Calculations on PtTiTe3S (P3m1) with rVV10 yield a density of states within about 0.2 eV of the Fermi level of 0.670 states/eV per atom, a spin polarisation near the Fermi level of 47.62 %, a shear modulus (Hill average) of 18.52 GPa, a Young's modulus (Hill average) of 48.14 GPa, an elastic constant C11 of 95.45 GPa and an elastic constant C12 of 36.46 GPa. Calculations on Fr$_2$CuCl$_5$ (P4/mmm) with PBEsol+SOC yield a density of states within about 0.2 eV of the Fermi level of 0.521 states/eV per atom, a largest spin moment on one atom of 0.294 μB and a largest orbital moment on one atom, in size of 0.033 μB. Calculations on IrNiSi$_4$ (R$\bar{3}$m) with DFT-r2SCAN yield a density of states within about 0.2 eV of the Fermi level of 0.184 states/eV per atom. Calculations on Sr$_2$FeWO$_6$ (Fm$\bar{3}$m) with LAK yield a density of states within about 0.2 eV of the Fermi level of 0.169 states/eV per atom, a spin polarisation near the Fermi level of -100 % and a largest spin moment on one atom of 3.910 μB. Experiment gives Sr2FeWO6 (P21/c) an ordered moment of 3.86 μB (for Fe, 10 K, neutron powder diffraction). With PBEsol+SOC, we obtain for Mn$_3$Pt$_2$ (P4/mmm) (-2% strain applied along the [100] axis) (remark: not the ground state; doubtful) a density of states within about 0.2 eV of the Fermi level of 0.932 states/eV per atom, a largest spin moment on one atom of 3.577 μB and a largest orbital moment on one atom, in size of 0.028 μB. With DFT-r2SCAN, we obtain for W$_3$Mo (P4/mmm) a density of states within about 0.2 eV of the Fermi level of 0.463 states/eV per atom, a mean Fermi velocity of 6.462 10⁵ m/s, a shear modulus (Hill average) of 150.8 GPa, a Young's modulus (Hill average) of 389.0 GPa, an elastic constant C11 of 503.9 GPa and an elastic constant C12 of 226.7 GPa. With rVV10, we obtain for fluorite-type PtGa2 (Fm-3m) (-1% uniaxial strain along [001]) a density of states within about 0.2 eV of the Fermi level of 0.467 states/eV per atom, a mean Fermi velocity of 8.731 10⁵ m/s, an energy relative to the unstrained cell of 0.192 meV/atom and a uniaxial stress, positive in tension of -0.326 GPa. Calculations on InAl$_2$NAs$_2$ (Cm) (under an applied pressure of 4 GPa) with DFT-HSE06 yield a density of states within about 0.2 eV of the Fermi level of 0.020 states/eV per atom. With DFT-r2SCAN, we obtain for AuSn$_2$ (Pnnm) a density of states within about 0.2 eV of the Fermi level of 0.339 states/eV per atom, a Drude plasma energy (mean over directions) of 5.797 eV and a resistivity times mean free path, ρλ (mean over directions) of 15.03 10⁻¹⁶ Ω m². Calculations on MnFe$_2$Co$_3$ (P4/mmm) (+2.4% equibiaxial strain in (110), other strain components zero) with BLYP yield a density of states within about 0.2 eV of the Fermi level of 0.391 states/eV per atom, a spin polarisation near the Fermi level of -8.74 % and a largest spin moment on one atom of 3.245 μB. Calculations on NbWSiC$_3$ (P3m1) (+1.6% equibiaxial strain in (10$\bar{1}$0), other strain components zero) with DFT-HSE06 yield a density of states within about 0.2 eV of the Fermi level of 0.286 states/eV per atom, an energy relative to the unstrained cell of 11.07 meV/atom and a mean in-plane stress, positive in tension of 8.687 GPa. With DFT-PBEsol, we obtain for CaLuS$_2$ (P4/mmm) (in the CaLaS$_2$ lattice) a density of states within about 0.2 eV of the Fermi level of 0.328 states/eV per atom and a mean Fermi velocity of 7.126 10⁵ m/s.